First-principles data

[GGA-PBE] K₂ReF₄Cl₂ [P4/mmm, #123], at 6 GPa: a = 4.147 Å, unit cell dimension c = 9.141 Å, theoretical density = 4.345 g cm⁻³, avg. NN distance rNN = 2.414 Å, shortest bond length from Cl to its first coordination sphere = 2.932 Å, longest Cl–neighbour distance in the first coordination sphere = 2.945 Å
[GGA-PBEsol] zinc germanium dinitride (ZnGeN₂) [P2₁/c, #14], -0.75% biaxial strain in the (001) plane: a = 5.441 Å, lattice constant b = 6.334 Å, unit cell dimension c = 5.515 Å, theoretical density = 5.802 g cm⁻³, avg. NN distance rNN = 1.894 Å, shortest bond length from Zn to its first coordination sphere = 1.968 Å
[GGA-PBE] PbCd₄Se₅ [Imm2, #44]: a = 4.426 Å, lattice constant b = 22.81 Å, unit cell dimension c = 6.295 Å, theoretical density = 5.495 g cm⁻³, avg. NN distance rNN = 2.712 Å, shortest bond length from Se to its first coordination sphere = 2.681 Å
[GGA-PBEsol] CdMnSeTe [Cm, #8], -1.5% uniaxial strain along [100]: a = 7.285 Å, lattice constant b = 4.377 Å, unit cell dimension c = 7.516 Å, theoretical density = 5.454 g cm⁻³, avg. NN distance rNN = 2.552 Å, shortest bond length from Cd to its first coordination sphere = 2.635 Å
[GGA-PBEsol] CuAu-ordered GaAs₀.₅Sb₀.₅ [P-4m2, #115]: a = 4.178 Å, unit cell dimension c = 5.901 Å, theoretical density = 5.420 g cm⁻³, avg. NN distance rNN = 2.531 Å
[GGA-PBE] YNiSi [Pnma]: a = 6.869 Å, lattice constant b = 4.160 Å, unit cell dimension c = 7.158 Å; vs lab value: a = 6.865, b = 4.154, c = 7.201 Å (Guinier powder X-ray diffraction, on the paper's own axes)
[GGA-PBEsol] cubic SnHfO₃, at 3 GPa: a = 4.073 Å, theoretical density = 8.486 g cm⁻³, avg. NN distance rNN = 2.205 Å, shortest bond length from Hf to its first coordination sphere = 2.036 Å, longest Hf–neighbour distance in the first coordination sphere = 2.036 Å, relative volume change = -1.579 %
[r²SCAN+D3(BJ)] W4S3Se5 [P3m1], +0.75% uniaxial strain along [0001]: a = 3.247 Å, unit cell dimension c = 25.85 Å, theoretical density = 8.627 g cm⁻³, avg. NN distance rNN = 2.480 Å, shortest bond length from W to its first coordination sphere = 2.416 Å, longest W–neighbour distance in the first coordination sphere = 2.528 Å
[PBE+D3(BJ)] HfZrS4 [P-3m1], -2.4% uniaxial strain along [1-100]: a = 3.556 Å, unit cell dimension c = 11.51 Å, theoretical density = 5.169 g cm⁻³, avg. NN distance rNN = 2.527 Å, shortest bond length from Zr to its first coordination sphere = 2.535 Å, longest Zr–neighbour distance in the first coordination sphere = 2.552 Å
[GGA-PBE] dimolybdenum nitride (Mo₂N) [I4₁/amd, #141], +1% biaxial strain in the (110) plane: a = 4.257 Å, unit cell dimension c = 8.096 Å, theoretical density = 9.324 g cm⁻³, avg. NN distance rNN = 2.103 Å, shortest bond length from Mo to its first coordination sphere = 2.103 Å, longest Mo–neighbour distance in the first coordination sphere = 2.130 Å; vs lab value: unstrained Mo2N (I41/amd): a = 4.2, c = 8 Å (diffraction); unstrained Mo2N (β, tetragonal, I41/amd): density = 9.3 g/cm³
[GGA-PBE] Ni2GeSi [P21/m]: a = 5.296 Å, lattice constant b = 3.401 Å, unit cell dimension c = 5.770 Å, theoretical density = 6.970 g cm⁻³, avg. NN distance rNN = 2.317 Å, β (conventional cell) = 90.08 °
[r²SCAN] SrAgAs [P63/mmc]: a = 4.537 Å, unit cell dimension c = 8.383 Å, theoretical density = 6.009 g cm⁻³, avg. NN distance rNN = 2.865 Å; vs lab value: a = 4.529, c = 8.291 Å (diffraction)
[GGA-PBE] Hf₉Mo₃CrAs [P6₃/mmc, #194]: a = 8.629 Å, unit cell dimension c = 8.616 Å
[GGA-PBEsol] ordered Ge₀.₂Si₀.₈C [I-4m2, #119], -1.2% uniaxial strain along [110]: a = 3.097 Å, unit cell dimension c = 22.05 Å, theoretical density = 3.848 g cm⁻³, avg. NN distance rNN = 1.894 Å, shortest bond length from Si to its first coordination sphere = 1.882 Å, longest Si–neighbour distance in the first coordination sphere = 1.891 Å
[GGA-PBEsol] TiMoH [Amm2, #38]: a = 4.132 Å, lattice constant b = 3.383 Å, unit cell dimension c = 4.872 Å, theoretical density = 7.063 g cm⁻³, avg. NN distance rNN = 1.915 Å, shortest bond length from H to its first coordination sphere = 1.797 Å
[GGA-PBEsol] Fe3NiP4 [Pm], +1.5% uniaxial strain along [100]: a = 5.062 Å, lattice constant b = 3.196 Å, unit cell dimension c = 5.558 Å, theoretical density = 6.466 g cm⁻³, avg. NN distance rNN = 2.205 Å, shortest bond length from Ni to its first coordination sphere = 2.221 Å